When CsRbInBr₅ in Pmmm, orthorhombic is calculated with PBEsol+D3, the computed band gap is 1.45 eV.
We ran HSE06 hybrid DFT on Co substituting for Ta in ferroelectric LiTaO3 in R3c (1 in 8) and found that its computed HOMO-LUMO energy gap ΔE_HL is 0.000 eV, its net spin magnetic moment per cell is 4 μB and its highest spin magnetic moment among all atomic sites is 2.836 μB.
When the (11-20) surface of SrZnBiH in P3m1 (9.0 Å film) is calculated with r2SCAN meta-GGA, the surface energy γ is 0.56 J/m2.
When Sn₄Bi₂P in R-3m, rhombohedral is calculated with vdW-DF-C09, the mean density of states in a window of roughly ±0.4 eV centred on E_F is 0.424 states/eV per atom.
When neutral Cu_Zr (16-fold site) in ZrCu₃ in C2/m, monoclinic (supercell of 36 atoms, under copper-rich conditions) is calculated with DFT (PBEsol), the defect formation energy is -0.03 eV.
When Tl₂AlGaSe₄ in I-42m, tetragonal is calculated with r2SCAN+rVV10, the volume is 25.9 A^3/atom.
We ran r2SCAN meta-GGA on KAg₂PSe₄(100) surface in I-42m, tetragonal (6.8-Å-thick slab) and found that its surface energy γ is 0.17 J/m2.
When Mg₂ZnSn₅O₈ in Pmm2, orthorhombic is calculated with rVV10, the volume is 17.3 A^3/atom.
When La3ZnIn2 in P4/mmm is calculated with WC, the volume is 28.3 A^3/atom.
When NbRh(101) surface in P4/mmm, tetragonal (4.6-Å-thick slab) is calculated with PBEsol+DMFT, the maximum long-time d-shell magnetic moment in the paramagnetic phase is 0.207 μB, the largest instantaneous d-shell moment m_inst is 1.763 μB and the quasiparticle mass enhancement is 1.159.
We ran r2SCAN meta-GGA on the (100) surface of VRu4Ge3 in I4/mmm (8.4 Å film) and found that its mean density of states in a window of roughly ±0.2 eV centred on E_F is 0.355 states/eV per atom and its highest spin magnetic moment among all atomic sites is 0.000 μB.
When Ba₂SrAu₆(10-10) surface in P6/mmm, hexagonal (21.4-Å-thick slab) is calculated with HISS, the mean density of states in a window of roughly ±0.2 eV centred on E_F is 0.260 states/eV per atom.
We ran DFT (PBEsol) on 4H-carborundum and found that its computed max. energy gap near E_F is 2.118 eV and its computed HOMO-LUMO energy gap ΔE_HL is 2.118 eV. When it is measured, the band gap is 3.26 eV (4H, 300 K).
We ran MACE-MPA-0 (machine-learned potential) on HfZrTiS2Se4 in P-1 (remark: doubtful: it includes the strain energy of another functional's geometry) and found that its heat of formation is -1.33 eV atom⁻¹.
When Mg4HfZrPb2 in P4/mmm is calculated with HISS, the volume is 21.7 A^3/atom.
We ran HSE06 hybrid DFT on La₂Zn₃Al₆(10-10) surface in P-62m, hexagonal (13.4-Å-thick slab) and found that its computed band gap is 0.00 eV.
When the (010) surface of SrZnO2 in Pnma (8.3 Å film) is calculated with HSE06 hybrid DFT, the IP is 5.00 eV.
We ran r2SCAN meta-GGA on La₂Ir₂Pt₂P₃(100) surface in I-4m2, tetragonal (4.1-Å-thick slab) and found that its avg. NN distance r_NN is 2.457 angstrom, its separation of the film's two opposite outermost atomic planes is 3.280 angstrom and its shortest nearest-neighbor distance is 2.304 angstrom.
We ran r2SCAN meta-GGA on the (10-10) surface of Ti6PtGe2 in P-62m (6.2 Å film) and found that its surface energy γ is 2.20 J/m2.
When neutral v_La (8-fold site) in La₃Au₈Al₃ in P-1, triclinic (28-atom simulation cell) is calculated with HISS, the mean density of states in a window of roughly ±0.4 eV centred on E_F is 0.394 states/eV per atom.
When Sc₂Pt₂Ga(100) surface in Immm, orthorhombic (6.3-Å-thick slab) is calculated with HSE06 hybrid DFT, the mean density of states in a window of roughly ±0.2 eV centred on E_F is 0.470 states/eV per atom.
When neutral v_O (site 4 of 4) in lutetium disilicate in P4₁2₁2, tetragonal (44-atom simulation cell) is calculated with r2SCAN+D4, the computed max. energy gap near E_F is 3.624 eV and the computed HOMO-LUMO energy gap ΔE_HL is 3.624 eV. Measurements on undoped Lu2Si2O7 (C2/m) find an optical gap of 7.15 eV (10 K, exciton peak in synchrotron VUV luminescence excitation).
When Ni₃AgSn₃(010) surface in Cm, monoclinic (10.2-Å-thick slab) is calculated with PET-OMat-S (machine-learned potential), the surface energy γ is 0.94 J/m2.
When Pt₂NiGe₄ in R-3m, rhombohedral is calculated with DFT (PBEsol), the mean density of states in a window of roughly ±0.2 eV centred on E_F is 0.370 states/eV per atom.
When neutral Nᵢ in BaYCo₄P₄ in P4/mmm, tetragonal (40-atom supercell, referenced to the pure elements) is calculated with SOGGA11 (remark: doubtful: it includes the strain energy of another functional's geometry), the defect formation energy is 0.66 eV.
We ran DFT (PBEsol) on the (110) surface of VPd2Ag in P4/mmm (3.9 Å film) and found that its E_vac − E_F is 4.70 eV.
We ran SOGGA on P_N in Zr₃GaN₂ in P6₃/mmc, hexagonal (site fraction 1/12) and found that its mean density of states in a window of roughly ±0.4 eV centred on E_F is 0.426 states/eV per atom.
When the (101) surface of MoPt5Cu4 in P4/mmm (5.4 Å film) is calculated with HSE06 hybrid DFT, the computed band gap is 0.00 eV.
We ran HSE06 hybrid DFT on a neutral Pd vacancy in SrCa2Pd2 in P4/mbm (30-atom cell, from the pure elements) (remark: doubtful: it includes the strain energy of another functional's geometry) and found that its defect formation energy is 1.66 eV.
We ran PET-OMat-S (machine-learned potential) on the (10-10) surface of CaHgSn in P63mc (8.3 Å film) and found that its surface energy γ is 0.76 J/m2.
When neutral v_S (site 3 of 3) in BeLa₃CrS₇ in P6₃, hexagonal (24-atom simulation cell) is calculated with HSE06 hybrid DFT (remark: not the ground state), the computed max. energy gap near E_F is 1.817 eV, the computed HOMO-LUMO energy gap ΔE_HL is 1.817 eV, the net spin magnetic moment per cell is 8 μB and the highest spin magnetic moment among all atomic sites is 3.578 μB.
We ran r2SCAN meta-GGA on Ti_Cd in stannite-type Cu₂CdGeTe₄ (site fraction 1/5) (remark: doubtful: the k-mesh, or the interpolation on it, may be too coarse) and found that its mean dopant-site bond length (CN = 4) is 2.709 angstrom.